[DFT-LDA] trigonal Hf1 Mo1 O6 W1 (P312, no. 149) (remark: doubtful): formation energy = -2.69 eV/atom
[r2SCAN meta-GGA] Ca6Mg2Cu3Ag (I4mm): formation energy = -0.06 eV/atom
[r2SCAN+SOC] CaSc2In3 (P4/mmm): formation energy = -0.54 eV/atom
[SCAN+rVV10] triclinic Cd2 S1 Se4 Te1 Zn4 (P1, no. 1) (remark: doubtful: it includes the strain energy of another functional's geometry): formation energy = -0.69 eV/atom
[DFT-LDA] orthorhombic Mg1 O3 Zn2 (Immm, no. 71) (remark: doubtful: it includes the strain energy of another functional's geometry): formation energy = -1.98 eV/atom
[rSCAN] hexagonal Cu2 Sc1 (P6/mmm, no. 191) (remark: doubtful: it includes the strain energy of another functional's geometry): formation energy = -0.20 eV/atom
[r2SCAN meta-GGA] rhombohedral Ge1 Sc2 Te1 (R-3m, no. 166): formation energy = -1.20 eV/atom
[rVV10] H2InCl5 (P1): formation energy = -0.86 eV/atom
[r2SCAN meta-GGA] SiO2 (Cc): formation energy = -3.01 eV/atom [experiment: formation enthalpy = -907.4 kJ/mol, or -3.135 eV/atom (298.15 K, assessed thermochemical data)]
[r2SCAN+D3(BJ)-ATM] trigonal magnesium orthostannate (Mg2SnO4) (P-3m1, no. 164) (remark: doubtful: it includes the strain energy of another functional's geometry): formation energy = -2.32 eV/atom
[r2SCAN+D3(BJ)-ATM] rhombohedral Be2 Hg1 S2 Se1 (R3m, no. 160): formation energy = -0.71 eV/atom
[MS2] trigonal Ga1 O3 Sn1 (P-31m, no. 162) (remark: doubtful: it includes the strain energy of another functional's geometry): formation energy = -1.62 eV/atom
[MACE-MPA-0 (machine-learned potential)] monoclinic Ag1 Au1 W10 (C2/m, no. 12): formation energy = 0.34 eV/atom
[BEEF-vdW] tetragonal Ir1 Ti4 Zn3 (P4/mmm, no. 123): formation energy = -0.34 eV/atom
[DFT (PBEsol)] In4Al2AsP5 (P3m1): formation energy = -0.30 eV/atom
[r2SCAN+SOC] tetragonal Ag2 Ca3 Ge1 (P4/mmm, no. 123): formation energy = -0.41 eV/atom
[rev-vdW-DF2] triclinic As1 S1 Si1 (P-1, no. 2): formation energy = -0.34 eV/atom
[SCAN] monoclinic Br2 I2 In2 K1 Na1 (P2/m, no. 10) (remark: doubtful: it includes the strain energy of another functional's geometry): formation energy = -1.24 eV/atom
[r2SCAN meta-GGA] ZnBi2F8 (C2/m): formation energy = -2.58 eV/atom
[DFT (PBEsol)] monoclinic Ag2 B2 S1 Se1 Te2 (C2, no. 5): formation energy = 0.01 eV/atom
[r2SCAN meta-GGA] příbramite (copper antimony diselenide): formation energy = -0.25 eV/atom [experiment: formation enthalpy = -98.49 kJ/mol (powder, 298 K, EMF)]
[vdW-DF] orthorhombic B2 Fe3 Ni1 (Fmm2, no. 42) (remark: doubtful: it includes the strain energy of another functional's geometry): formation energy = -0.21 eV/atom
[r2SCAN+rVV10] tetragonal Al2 Ca1 Zn2 (I4/mmm, no. 139): formation energy = -0.33 eV/atom
[optB88-vdW] cubic Ru1 Ta1 W2 (F-43m, no. 216) (remark: doubtful: it includes the strain energy of another functional's geometry): formation energy = -0.05 eV/atom
[DFT (PBEsol)] rhombohedral S1 Sc2 Si1 (R-3m, no. 166): formation energy = -1.34 eV/atom
[OFR2] cubic Cu1 Sn2 (Fm-3m, no. 225): formation energy = 0.05 eV/atom
[DFT-LDA] monoclinic Bi2 O4 Sr1 (C2/m, no. 12) (remark: doubtful: it includes the strain energy of another functional's geometry): formation energy = -2.01 eV/atom
[DFT-LDA] tetragonal Li2 Sn1 Sr1 Te4 (I-42m, no. 121): formation energy = -0.85 eV/atom
[SevenNet-0 (machine-learned potential)] monoclinic Ba2 In2 O6 Sr1 (C2/m, no. 12): formation energy = -2.03 eV/atom
[r2SCAN meta-GGA] orthorhombic Ag1 As1 Au1 O8 P1 Sr2 (Amm2, no. 38): formation energy = -2.00 eV/atom
[PET-OMAD-S (machine-learned potential)] hexagonal Ag3 B1 Mg1 (P63/mmc, no. 194): formation energy = 0.23 eV/atom
[SevenNet-l3i5 (machine-learned potential)] tetragonal Ca1 Co1 Sn1 (P4/nmm, no. 129): formation energy = -0.32 eV/atom